{"compound": "Cs₆AuH₂Br₃", "space_group": "C2/m, no. 12", "method": "r2SCAN+rVV10", "theoretical smallest direct gap including spin–orbit coupling (SOC) [eV]": 2.88}
{"compound": "sodium thallium uranium telluride (NaTl₃U₂Te₆)", "space_group": "C2/m, no. 12", "method": "r2SCAN+rVV10", "formation energy from the elements [eV per atom]": -0.81}
{"compound": "europium gold oxide (Eu₃AuO₆)", "space_group": "P1̄, no. 2", "method": "r2SCAN meta-GGA", "number of electrons in occupied 5d states per Eu atom": 1.2, "centre of gravity of the occupied Eu 5d states with respect to the top of the valence band [eV]": -3.12, "number of electrons in occupied 4f states per Eu atom": 6.2, "centre of gravity of the occupied Eu 4f states with respect to the top of the valence band [eV]": -1.23, "number of electrons in occupied 5d states per Au atom": 8.7, "centre of gravity of the occupied Au 5d states with respect to the top of the valence band [eV]": -4.55}
{"compound": "Sr(BF4)Br", "space_group": "Pmn21", "method": "r2SCAN shifted to the HSE06 gap", "n (E ∥ a, λ = 589 nm)": 1.63, "refractive index along the b axis at 589 nm": 1.61, "nc(589 nm)": 1.61}
{"compound": "Y2RuAgC", "space_group": "P4/mmm", "method": "r2SCAN meta-GGA", "shortest Ru–C bond length [angstrom]": 1.94, "shortest Y–C bond length [angstrom]": 2.49, "shortest Y–Ag bond length [angstrom]": 3.16}
{"compound": "maghrebite (MgAl₂(AsO₄)₂(OH)₂·8H₂O)", "method": "GW (G₀W₀@r2SCAN)", "theoretical band-gap energy [eV]": 7.96}
{"compound": "Sc₃Ru₃Ge₂B", "space_group": "P6̄2m, no. 189", "method": "r2SCAN meta-GGA", "number of electrons in occupied 4p states per Ge atom": 3.1, "occupied Ge 4p band centre relative to EF [eV]": -2.82, "number of electrons in occupied 2p states per B atom": 2.5, "occupied B 2p band centre relative to EF [eV]": -3.47}
{"compound": "Na3MnCr2S6", "space_group": "C2/m", "method": "r2SCAN meta-GGA", "mean Bader charge on sodium atoms [e]": 0.85, "mean Bader charge on manganese atoms [e]": 1.37, "mean Bader charge on chromium atoms [e]": 1.43, "mean Bader charge on sulfur atoms [e]": -1.13}
{"compound": "V6FeGa", "space_group": "Pm-3", "method": "r2SCAN meta-GGA", "absorption cross section per particle volume (C_abs/V) for a small sphere immersed in water, 400 to 700 nm [μm²/μm³]": 11, "absorption cross section per particle volume (C_abs/V) for a small sphere immersed in water, 700 to 1350 nm [μm²/μm³]": 2.9}
{"compound": "Y₃Ga₃Al₂O₁₂ garnet", "method": "r2SCAN meta-GGA", "shortest Ga–O bond length [angstrom]": 1.84, "shortest Al–O bond length [angstrom]": 1.92, "shortest Y–O bond length [angstrom]": 2.33}
{"compound": "RbMnP₂O₇", "space_group": "P2₁/c, no. 14", "method": "r2SCAN+U", "band gap pressure coefficient [meV/GPa]": -3.6, "theoretical band gap volume deformation potential [eV]": 0.21, "theoretical change in the smallest direct energy gap per unit volumetric strain [eV]": 0.20, "slope of ln(magnetic moment) vs. ln(volume)": 0.10, "bulk modulus [GPa]": 56.6}
{"compound": "cesium protactinium sulfide (Cs₂PaS₃)", "space_group": "Cmcm, no. 63", "method": "r2SCAN+rVV10", "Pa-projected spin moment magnitude from a calculation with spin-orbit coupling [μ_B]": 0.69, "total spin magnetic moment with spin-orbit coupling [μB per formula unit]": 0.97}
{"compound": "strontium lanthanum iridium germanide (SrLaIr₄Ge₄)", "space_group": "P4/mmm, no. 123", "method": "r2SCAN meta-GGA", "real part of the dielectric function at 633 nm": 4.6, "imaginary dielectric function ε2(633 nm)": 14}
{"compound": "W-Rh-Ir compound W₂Rh₃Ir₃", "space_group": "Pm, no. 6", "method": "r2SCAN meta-GGA", "PDOS(EF) of tungsten 5d orbitals per eV per atom of W": 0.49, "PDOS(EF) of rhodium 4d orbitals per eV per atom of Rh": 0.69, "PDOS(EF) of iridium 5d orbitals per eV per atom of Ir": 0.59}
{"compound": "sodium silver copper chloride (NaAgCu₂Cl₄)", "space_group": "I4̄2m, no. 121", "method": "r2SCAN meta-GGA", "conduction-band density-of-states effective mass [m₀]": 0.35, "CB effective density of states at 300 K [per cm³]": 5.2e+18, "energy separation to the next conduction band [eV]": 2.74, "hole effective mass mp* [m₀]": 3.1, "hole DOS mass mdh [m₀]": 6.1, "300 K effective density of valence-band states NV [per cm³]": 3.8e+20}
{"compound": "VFe2", "space_group": "I4/mmm", "method": "r2SCAN+SOC", "magnetocrystalline anisotropy K [MJ/m³]": -1.09, "MCA energy [meV per magnetic atom]": -0.083, "spin magnetization [T]": 1.09}
{"compound": "ScMgNi2", "space_group": "P4/mmm", "method": "r2SCAN meta-GGA", "mean Bader charge on scandium atoms [e]": 1.47, "mean Bader charge on magnesium atoms [e]": 1.55, "mean Bader charge on nickel atoms [e]": -1.51}
{"compound": "Co4Ni", "space_group": "I4/m", "method": "r2SCAN meta-GGA", "average atomic basin volume of cobalt from Bader analysis [Å³]": 10.7, "average atomic basin volume of nickel from Bader analysis [Å³]": 10.9}
{"compound": "cubic TaC", "method": "r2SCAN meta-GGA", "11 component of the elastic stiffness tensor in Voigt notation [GPa]": 753, "12 component of the elastic stiffness tensor in Voigt notation [GPa]": 135, "44 component of the elastic stiffness tensor in Voigt notation [GPa]": 191, "observed": "C11 = 550 GPa (B1, single crystal, neutron data), C12 = 150 GPa (B1, single crystal, neutron data), C44 = 153 GPa (B1, single crystal, ultrasonics)"}
{"compound": "Sr-Ir-Zn-Ga compound Sr₂Ir₃ZnGa₄", "space_group": "P4̄m2, no. 115", "method": "r2SCAN meta-GGA", "real part of the dielectric function at 633 nm": -5.5, "imaginary dielectric function ε2(633 nm)": 17}
{"compound": "yttrium gold selenide (YAuSe₂)", "space_group": "Ima2, no. 46", "method": "r2SCAN meta-GGA", "mean Bader charge on yttrium atoms [e]": 1.93, "mean Bader charge on gold atoms [e]": -0.15, "mean Bader charge on selenium atoms [e]": -0.89}
{"compound": "Mg2Zn3", "space_group": "Fdd2", "method": "r2SCAN meta-GGA", "interband imaginary permittivity ε″ at 0.5 eV": 163, "interband imaginary permittivity ε″ at 0.75 eV": 124, "interband imaginary permittivity ε″ at 1 eV": 89, "interband imaginary permittivity ε″ at 1.25 eV": 54, "interband imaginary permittivity ε″ at 1.5 eV": 37, "interband imaginary permittivity ε″ at 2 eV": 16}
{"compound": "lithium indium neptunium chloride (LiIn₂NpCl₆)", "space_group": "C2/m, no. 12", "method": "r2SCAN+U", "Vzz(Li) [×10²¹ V/m²]": -0.036, "quadrupole asymmetry parameter for lithium": 0.45, "modulus of the lithium nuclear quadrupole coupling e²Qq/h [MHz]": 0.035, "highest-frequency Li NQR line [MHz]": 0.018, "Vzz(In) [×10²¹ V/m²]": -1.10, "quadrupole asymmetry parameter for indium": 0.33}
{"compound": "Y₄SnSe₂S", "space_group": "Imma, no. 74", "system": "119Sn Mössbauer spectroscopy", "method": "r2SCAN+rVV10", "Sn isomer shift relative to CaSnO₃ or SnO₂ [mm/s]": 1.89, "tin quadrupole splitting Δ [mm/s]": 0.08, "Vzz(Sn) [×10²¹ V/m²]": -0.90, "quadrupole asymmetry parameter for tin": 0.84}
{"compound": "Nb-Ni-Zn compound NbNi₅Zn₄", "space_group": "P4/mmm, no. 123", "method": "r2SCAN meta-GGA", "11 component of the elastic stiffness tensor in Voigt notation [GPa]": 257, "12 component of the elastic stiffness tensor in Voigt notation [GPa]": 118, "13 component of the elastic stiffness tensor in Voigt notation [GPa]": 161, "33 component of the elastic stiffness tensor in Voigt notation [GPa]": 201, "44 component of the elastic stiffness tensor in Voigt notation [GPa]": 124, "66 component of the elastic stiffness tensor in Voigt notation [GPa]": 73.8}
{"compound": "chromium phosphide (CrP₄)", "space_group": "C2/c, no. 15", "method": "r2SCAN meta-GGA", "band gap pressure coefficient [meV/GPa]": -25.9, "theoretical band gap volume deformation potential [eV]": 2.28, "theoretical change in the smallest direct energy gap per unit volumetric strain [eV]": 1.43, "slope of ln(magnetic moment) vs. ln(volume)": 2.72, "bulk modulus [GPa]": 88.1, "observed": "bulk modulus = 132.3 GPa (powder, X-ray diffraction in a diamond anvil cell)"}
{"compound": "GeSe", "space_group": "Cmcm, no. 63", "method": "HSE06 hybrid DFT", "theoretical minimum vertical gap between the valence and conduction bands [eV]": 1.13, "theoretical SOC-corrected band gap [eV]": 0.78, "observed": "GeSe (Pnma): smallest direct gap = 1.15 eV (single crystal, room-temperature absorption); GeSe (orthorhombic): band gap = 1.2 eV (approximate value)"}
{"compound": "Sc12Ni5Sn", "space_group": "Immm", "method": "r2SCAN meta-GGA", "PDOS(EF) of scandium 3d orbitals per eV per atom of Sc": 0.90, "PDOS(EF) of nickel 3d orbitals per eV per atom of Ni": 0.39, "PDOS(EF) of tin 5s orbitals per eV per atom of Sn": 0.008, "PDOS(EF) of tin 5p orbitals per eV per atom of Sn": 0.20}
{"compound": "SrFe2Si2", "space_group": "Fddd", "method": "r2SCAN meta-GGA", "mass density [g/cc]": 4.71}
{"compound": "Ti-Ta-In compound Ti₆TaIn₅", "space_group": "Cmmm, no. 65", "method": "r2SCAN meta-GGA", "Fermi-level density of states [per eV per atom]": 0.52}
{"compound": "bismuth manganese ruthenium oxide (Bi₂MnRuO₈)", "space_group": "Cmmm, no. 65", "method": "r2SCAN+U", "Drude plasma frequency [eV]": 1.47, "vF,rms [×10⁵ m/s]": 2.56, "ρ·λ [×10⁻¹⁶ Ω m²]": 67.1, "lowest plasma frequency ωp [eV]": 1.12, "maximum Drude plasma frequency [eV]": 1.79, "resistivity–mean free path product along the best axis [×10⁻¹⁶ Ω m²]": 47.3}
{"compound": "Ag-Zn-In compound Ag₆ZnIn", "space_group": "P4/mmm, no. 123", "method": "r2SCAN meta-GGA", "absorption cross section per particle volume (C_abs/V) for a small sphere immersed in water, 400 to 700 nm [μm²/μm³]": 24, "absorption cross section per particle volume (C_abs/V) for a small sphere immersed in water, 700 to 1350 nm [μm²/μm³]": 1.7}